Simulation summary

[evGW0@r²SCAN] Sb2Se2Te [C2/m, no. 12]: theoretical band gap = 0.55 eV
[HSE06 hybrid DFT] YSbO4 [I41/amd]: theoretical band gap = 4.35 eV
[BLYP] Sc2AlGaN4 [C2/m, no. 12], +2.4% biaxial strain in the (001) plane, other dimensions held: theoretical band gap = 1.38 eV
[CAM-B3LYP] PbYAgS2Se [Cmcm], on the lattice of BaYAgS2Se: theoretical band gap = 4.60 eV
[HSE06 hybrid DFT] Mg2Ge4S3Se3 [Cm, no. 8]: theoretical band gap = 0.94 eV
[HSE06 hybrid DFT] NbVCu8 [Cmmm, no. 65]: theoretical band gap = 0.00 eV
[TASK] Sr2AuO2I [R-3m, no. 166]: theoretical band gap = 3.69 eV
[PBEsol+D3(BJ)] BaSn2 [Fd-3m, no. 227]: theoretical band gap = 0.00 eV
[HISS+SOC] Ba2BO3Br [P-3m1, no. 164]: theoretical band gap = 5.64 eV
[HSE06 hybrid DFT] tungsten dioxide (WO2) [I4/mmm, no. 139]: theoretical band gap = 0.00 eV
[DFT (PBEsol)] Ca2PtH4 [I4/mmm, no. 139]: theoretical band gap = 0.22 eV
[HSE06 hybrid DFT] In7N3Sb4 [R3]: theoretical band gap = 0.00 eV
[HSE06 hybrid DFT] PdSn2 [I4/mcm]: theoretical band gap = 0.00 eV; vs experiment: PdSn2 (I41/acd): band gap = 0 eV (a metal, no gap)
[HSE06 hybrid DFT] WAu3 [Pmmm, no. 47]: theoretical band gap = 0.00 eV
[rev-vdW-DF2] Ti2NbSi2 [P4/mbm, no. 127], +3% uniaxial strain along [110]: theoretical band gap = 0.00 eV
[DFT (PBEsol)] PbSi3C3Sn [Pm, no. 6], +1% biaxial strain in the (001) plane: theoretical band gap = 0.00 eV